At the r²SCAN level, Ag2Nb4O11 (space group Cmm2) shows a mean atomic volume of 13.2 Å³/atom. When Ag2Nb4O11 (Cc) is measured, the volume is 12.12 Å³/atom (diffraction).
At the r2SCAN+rVV10 level, SnIr2Se2S (space group Pm) shows a heat of formation of -0.46 eV per atom.
At the PBEsol level, Ba4PtP2 (space group P4/mmm) shows a magnetization M of 0.00 μB/atom.
According to r²SCAN, AgCrGeS4 (space group Imma) has a mean atomic volume of 19.1 Å³/atom.
According to r²SCAN, AgScO (space group P4/nmm) has a mass per unit volume of 5.94 g/cm3, an E_coh per atom of 5.35 eV per atom and a total density of states (TDOS) at EF of 0.197 per eV per atom.
According to r2SCAN+D4, HgCdO2 (space group C2/m) has a frequency of the lowest-lying optical mode of 76 cm^-1, a maximum zone-center phonon frequency with LO-TO splitting of 690 cm^-1, a total width of the hyperbolic bands of 224 cm^-1 and a lowest polar transverse optical phonon frequency ωTO of 76 cm^-1.
According to r²SCAN, Na3BeF5 (space group P4/nmm) has a computed energy gap of 7.05 eV.
According to a calculation of masses (PBEsol's bands fitted to HSE06's, with spin-orbit coupling), GePH (space group P3m1) has a HSE06 Fermi surface complexity factor for electrons of 8.1, a conduction-band DOS effective mass from HSE06 of 1.18 m₀, a me* (HSE06, lightest direction) of 0.23 m₀, a HSE06 conduction-band effective mass in the heavy-mass direction of 0.69 m₀, a HSE06 minimum direct CB1–CB2 splitting near the CBM of 1.29 eV and an assured electron complexity factor (HSE06) of 8.1.